According to PET-OMat-S (machine-learned potential), AlGa₆As₆Sb (Cm) has an incompressibility of 57 GPa.
According to AM05, KGeI₂Br (P4/mmm) (remark: doubtful: the gap is so narrow that the bands may be inverted) has an electron band mass of 0.05 mₑ.
At the WC level, AlMo (Cmmm) shows a near-Fermi-level density of states (DOS, window half-width ≈ 0.2 eV) of 0.573 states/eV per atom and an average vF of 6.068 10⁵ m/s.
At the HSE06@PBE level, ZnK₆Te₄ (P6₃mc) (+2% biaxial strain in the (0001) plane) shows a calculated band gap of 2.16 eV.
According to DFT-PBEsol, Li₂Se (Fm3̄m) (at 4 GPa) has a volume per atom of 16.0 Å³ per atom. Experimentally, Li2Se (Fm-3m) at ambient pressure has a volume of 18.05 Å³/atom (diffraction).
At the DFT-PBEsol level, zincochromite (Cr₂ZnO₄) (+2.4% biaxial strain in the (001) plane, other dimensions held) (remark: not the ground state) shows a wavenumber of the lowest-lying optical phonon at the Brillouin zone centre (negative if imaginary) of 159.4 cm⁻¹.
According to DFT-r2SCAN, Co₃Fe (P4/mmm) (+2% biaxial strain in the (100) plane) has a near-Fermi-level density of states (DOS, window half-width ≈ 0.2 eV) of 0.709 states/eV per atom, an average vF of 3.875 10⁵ m/s, a spin polarization around the Fermi energy of -62.70 % and a largest local magnetic moment (spin contribution) of 2.889 μB.
At the DFT-r2SCAN level, MoWNb₂Si₈ (Cmm2) shows a volume per atom of 14.0 Å³ per atom.